Calculated properties

| Compound | Symmetry | Case | Method | Cell volume per atom [Å3/atom] | measured |
|---|---|---|---|---|---|
| multilayer Ti₃C₂ MXene | - | - | DFT-PBEsol | 12.0 | - |
| Fe2 Pd1 Pt1 | Cmmm | at a pressure of 8 GPa | DFT-PBEsol | 12.9 | - |
| 2H-Si | - | +1.5% equibiaxial strain in (0001) | DFT (LDA) | 20.4 | unstrained Si (Fd-3m): volume 20.02 Å³/atom (diffraction) |
| PbSn | Pm-3m | - | PET-OMAD-S (machine-learned potential) | 28.0 | - |